First-principles data

Compound; Space group; System; Functional; Result; observed
C4Mo3Ta3; P3m1, No. 156; biaxially strained by +0.8% in the (0001) plane; PBE; "lattice constant a 3.142 Å; lattice constant c 29.22 Å; density 11.68 g/cm³; mean distance to the nearest neighbour 2.168 Å; shortest distance from C to its first shell of neighbours 2.071 Å; longest distance from C to its first shell of neighbours 2.259 Å"; -
Mn2O6TiZr; R3, No. 146; biaxially strained by -1.5% in the (0001) plane; LDA; "lattice constant a 5.102 Å; lattice constant c 14.15 Å; density 5.387 g/cm³; mean distance to the nearest neighbour 1.961 Å; shortest distance from Ti to its first shell of neighbours 1.885 Å; longest distance from Ti to its first shell of neighbours 2.067 Å"; -
GeSi; P2_1/m, No. 11; biaxially strained by +1% in the (001) plane; PBEsol; "lattice constant a 5.589 Å; lattice constant b 3.962 Å; lattice constant c 7.812 Å; density 3.867 g/cm³; mean distance to the nearest neighbour 2.382 Å; shortest distance from Si to its first shell of neighbours 2.356 Å"; -
CdPbSSe; P3m1, No. 156; ε_[11-20] = -1%, uniaxial; r2SCAN; "lattice constant a 4.069 Å; lattice constant c 7.009 Å; density 7.170 g/cm³; mean distance to the nearest neighbour 2.845 Å; shortest distance from S to its first shell of neighbours 2.738 Å; longest distance from S to its first shell of neighbours 3.054 Å"; -
LaNbO6Pb2; Pmm2, No. 25; ε_[001] = -3%, uniaxial; PBEsol; "lattice constant a 3.988 Å; lattice constant b 7.998 Å; lattice constant c 5.289 Å; density 7.305 g/cm³; mean distance to the nearest neighbour 2.077 Å; shortest distance from Pb to its first shell of neighbours 2.302 Å"; -
Al9Ta2Ti; Fmmm, No. 69; -; PBEsol; "lattice constant a 5.406 Å; lattice constant b 8.532 Å; lattice constant c 16.21 Å; density 5.796 g/cm³; mean distance to the nearest neighbour 2.693 Å; shortest distance from Ti to its first shell of neighbours 2.674 Å"; -
CaGaN; P4/nmm, No. 129; biaxially strained by -0.8% in the (001) plane; PBEsol; "lattice constant a 3.510 Å; lattice constant c 7.489 Å; density 4.456 g/cm³; mean distance to the nearest neighbour 2.032 Å; shortest distance from N to its first shell of neighbours 1.846 Å; longest distance from N to its first shell of neighbours 1.846 Å"; "unstrained CaGaN (Z phase, filled θ-CuTi type, P4/nmm): a = 3.57, c = 7.558 Å; unstrained CaGaN (phase not stated): density = 4.268 g/cm³ (tetragonal, X-ray density)"
As4S3Se3; Cm, No. 8; biaxially strained by -0.75% in the (100) plane; PBE+D3(BJ); "lattice constant a 13.12 Å; lattice constant b 3.635 Å; lattice constant c 9.041 Å; density 4.899 g/cm³; mean distance to the nearest neighbour 2.453 Å; shortest distance from As to its first shell of neighbours 2.304 Å"; unstrained As4S3Se3 (amorphous): density = 3.92 g/cm³
high-temperature hexagonal CsCuCl3; P63/mmc; at 0.5 GPa; PBE; "lattice constant a 7.250 Å; lattice constant c 5.996 Å; density 3.684 g/cm³; mean distance to the nearest neighbour 2.687 Å; shortest distance from Cl to its first shell of neighbours 2.452 Å; longest distance from Cl to its first shell of neighbours 2.452 Å"; CsCuCl3 (α, P63/mmc) at ambient pressure: a = 7.212, c = 6.141 Å (single crystal, 430 K, X-ray diffraction)
Tl2MnGeTe4; I-42m; -; PBEsol; "lattice constant a 8.285 Å; lattice constant c 6.776 Å; density 7.474 g/cm³; mean distance to the nearest neighbour 2.829 Å; shortest distance from Mn to its first shell of neighbours 2.696 Å; longest distance from Mn to its first shell of neighbours 2.696 Å"; a = 8.399, c = 6.963 Å
pre-perovskite O3PbTi; -; biaxially strained by +2.25% in the (001) plane; PBEsol; "lattice constant a 12.66 Å; lattice constant c 3.736 Å; density 6.724 g/cm³; mean distance to the nearest neighbour 1.917 Å; shortest distance from Ti to its first shell of neighbours 1.777 Å; longest distance from Ti to its first shell of neighbours 1.938 Å"; "unstrained O3PbTi (I4/m): a = 12.385, c = 3.82 Å (293 K, synchrotron powder diffraction); unstrained O3PbTi (P4mm): density = 7.96 g/cm³"
N5Ta2W3; Cm, No. 8; biaxially strained by +1.5% in the (010) plane; r2SCAN; "lattice constant a 12.77 Å; lattice constant b 2.869 Å; lattice constant c 5.874 Å; density 15.27 g/cm³; mean distance to the nearest neighbour 2.211 Å; shortest distance from Ta to its first shell of neighbours 2.209 Å"; -